ordered Bi2S1.5Se1.5, 2D form / hybrid DFT (HSE06) / electron affinity (EA): 5.13 eV
BaRu2Bi2 (I4/mmm) / DFT (PBE) / ΔE_f: -0.07 eV/atom
Ta5NbC6 (Pmmm), -1.5% biaxial strain in the (001) plane / DFT (PBEsol) / strain energy per atom: 11.71 meV atom⁻¹ / average in-plane stress (tensile positive): -11.51 GPa
C15 CaAl2 / vdW-DF-cx / DOS within ~0.2 eV of E_F: 0.472 states/eV per atom / energy difference ΔE with respect to the P6/mmm phase: -68.36 meV atom⁻¹
B4 magnesium oxide, shear strain of +3% between the [11-20] and [1-100] directions / DFT (PBE) / calculated minimum vertical band gap: 3.105 eV; vs experiment: unstrained MgO (rocksalt, Fm-3m): band gap = 7.5 eV (approximate value)
cubic NiGeC (F-43m) / DFT (PBEsol) / atomic volume: 11.5 Å³/atom
tetragonal LaBiTi2O6 (P4/mmm), with the lattice vectors of LaBiAl2O6 / DFT (PBE) / DOS within ~0.2 eV of E_F: 0.525 states/eV per atom
Mo4SSe7 (Cm), -0.8% uniaxial strain along [010] / PET-OMat-S+D3(BJ) (machine-learned potential) / atomic volume: 19.4 Å³/atom
rhombohedral ordered CdS0.5Te0.5 (R3m) / DFT (PBE) / G_VRH: 14.23 GPa / E_VRH: 38.34 GPa / C11: 64.77 GPa / C12: 31.05 GPa / C13: 28.47 GPa / C33: 72.25 GPa
trigonal ordered In0.25Ga0.75P (P3m1) / PET-MAD-S 1.6 (machine-learned potential) / ΔE_f: -0.45 eV/atom
β-tin monosulfide / rev-vdW-DF2 / atomic volume: 24.1 Å³/atom; vs experiment: SnS (Pnma): volume = 24.31 Å³/atom (diffraction)
tetragonal PdAuAg6 (P4/mmm) / EAM (force field) / atomic volume: 16.6 Å³/atom
monoclinic CoNi2Cu (P2/m), (010) biaxial strain, ε = -3.6% / DFT (PBE) / DOS within ~0.2 eV of E_F: 1.280 states/eV per atom / average electron speed at the Fermi level: 2.323 10⁵ m/s / spin polarization near the Fermi level: -72.29 % / highest spin moment of any atom: 1.582 Bohr magnetons
orthorhombic Ta2WMoS8 (Pmm2) / DFT (PBE) (remark: doubtful: it includes the strain energy of another functional's geometry) / ΔE_f: -0.98 eV/atom
BaMnO3 (P63cm), -0.5% uniaxial strain along [0001] / DFT (PBEsol) / net magnetic moment μ: 0.60 μB per atom
rhombohedral TiSiC2 (R3m) / DFT (PBEsol) / harmonic mean of the directional hole effective masses: 1.355 m₀
tetragonal Fe2Pt3Co3 (P4mm) / PET-OMat-S (machine-learned potential) / lowest zone-center optical phonon frequency (negative if imaginary): 93.59 1/cm
hexagonal TaV4WC6 (P-6), (0001) biaxial strain, ε = -0.8% / PET-OMat-S (machine-learned potential) / strain energy per atom: 2.350 meV atom⁻¹ / average in-plane stress (tensile positive): -4.820 GPa
hexagonal MoBiI (P-6m2) / rev-vdW-DF2 / ΔE_f: 0.28 eV/atom
tetragonal AlIn2GaAs4 (P-42m), uniaxial [001] strain of -0.8% / HSE06@PBE / calculated electronic band gap: 1.01 eV
monoclinic Fe3Pt2Ni5 (C2/m), (001) biaxial strain, ε = +4.5% / DFT (PBE) / longest Fe–neighbour distance in the first coordination sphere: 2.819 Å / strain along the (001) plane normal: -5.900 %
tetragonal tantalum arsenide (I41md) / PET-OMAD-S (machine-learned potential) / atomic volume: 17.1 Å³/atom
WZ indium phosphide / CHGNet 0.3.0 (machine-learned potential) / incompressibility: 40 GPa; vs experiment: InP (zincblende, F-43m): bulk modulus = 71.1 GPa (300 K, derived from measured elastic constants, ultrasonic wave velocity)
fluorite-type SiO2 (Fm-3m) / DFT (LDA) / energy difference ΔE with respect to the Pna21 phase: 1091 meV atom⁻¹